Simulation summary

With PET-OMat-S (machine-learned potential), we obtain for Fe₂Ga₃Mn₃Ni₃Ru in Imm2 an atomic volume of 12.3 A^3/atom.
With DFT (LDA), we obtain for MgSe₄Tl₂ in R3̄m an atomic volume of 27.0 A^3/atom.
With optB88-vdW, we obtain for Ba₃O₄Pt in I4/mmm an atomic volume of 18.5 A^3/atom.
Calculations on GeSi₃ in P3m1 with DFT-PBEsol yield an atomic volume of 20.6 A^3/atom.
With EAM (force field), we obtain for AgAlCo₂ in P3m1 (-1% uniaxial strain parallel to [11̄00]) an atomic volume of 14.0 A^3/atom.
With TM, we obtain for Al₃Ir₂NiTi₃ in P6̄2m an atomic volume of 14.6 A^3/atom.
With mBEEF, we obtain for SnTe₄Zn₃ in P4̄3m an atomic volume of 32.9 A^3/atom.
Calculations on Bi₂CuF₈ in C2/m with SevenNet-l3i5 (machine-learned potential) yield an atomic volume of 14.6 A^3/atom.
With r2SCAN+rVV10, we obtain for Ti₄V in I4/m an atomic volume of 16.3 A^3/atom.
With SG4, we obtain for V3TaRu2 in P4/mmm an atomic volume of 13.9 A^3/atom.
With DFT-r2SCAN, we obtain for TaVSi4 in Cm an atomic volume of 15.0 A^3/atom.
With SevenNet-0 (machine-learned potential), we obtain for AsGaInSb in P4mm (+0.75% isotropic strain within the (001) plane) an atomic volume of 27.0 A^3/atom.
Calculations on Ag₂CaIn in Fm3̄m with DFT-HSE06 yield an atomic volume of 22.0 A^3/atom.
Calculations on YCu4Ga2 in I4/mmm with DFT-PBEsol yield an atomic volume of 14.4 A^3/atom.
With HSE06+D3, we obtain for H₆Li₂O₃S in Amm2 an atomic volume of 8.9 A^3/atom.
With SevenNet-0 (machine-learned potential), we obtain for CsKPbF6 in P3m1 an atomic volume of 19.9 A^3/atom.
Calculations on Cd₂O₆SbY in R3 with MACE-MPA-0 (machine-learned potential) yield an atomic volume of 13.6 A^3/atom.
Calculations on Al₂NbRhRu₂ in P4mm with optB88-vdW yield an atomic volume of 14.4 A^3/atom.
Calculations on Al₂Ba₂CdO₆ in C2/m with DFT-PBEsol yield an atomic volume of 15.4 A^3/atom.
Calculations on Ge₄LuNb in Amm2 with DFT-r2SCAN yield an atomic volume of 18.1 A^3/atom.
Calculations on O₆RuSr₂Ti in I4/m (at p = 20 GPa) with DFT-r2SCAN yield an atomic volume of 11.0 A^3/atom.
With PET-OMAD-S (machine-learned potential), we obtain for AlCu in Pmmn an atomic volume of 13.2 A^3/atom. In the lab, AlCu (C2/m) shows a volume of 14.03 Å³/atom (diffraction).
Calculations on AlBTa in Cmcm with DFT (LDA) yield an atomic volume of 12.2 A^3/atom.
With rev-vdW-DF2, we obtain for HfTe in P-6m2 (at 2 GPa) an atomic volume of 23.2 A^3/atom.
Calculations on SSeSi in P2₁ with DFT (LDA) yield an atomic volume of 23.3 A^3/atom.
Calculations on AlCNNb₃ in P3̄m1 with PET-OMAD-S (machine-learned potential) yield an atomic volume of 13.0 A^3/atom.
Calculations on CsGaHN in P3m1 with DFT-r2SCAN yield an atomic volume of 16.5 A^3/atom.
Calculations on Mg₆NTl₂ in Fm3̄m with r2SCAN+D3(BJ) yield an atomic volume of 18.7 A^3/atom.
Calculations on In5N2PAs2 in Cm with HISS+SOC yield an atomic volume of 21.3 A^3/atom.
With MEAM (force field), we obtain for L12 Pd₃Ti an atomic volume of 14.9 A^3/atom. When Pd3Ti (Pm-3m) is measured, the volume is 13.94 Å³/atom (diffraction).
Calculations on AlO₈ScTa₂ in Imm2 with MS1 yield an atomic volume of 11.2 A^3/atom.
Calculations on Mg3SnS2Te2 in P3m1 (at 6 GPa) with LC-ωPBE+SOC yield an atomic volume of 26.0 A^3/atom.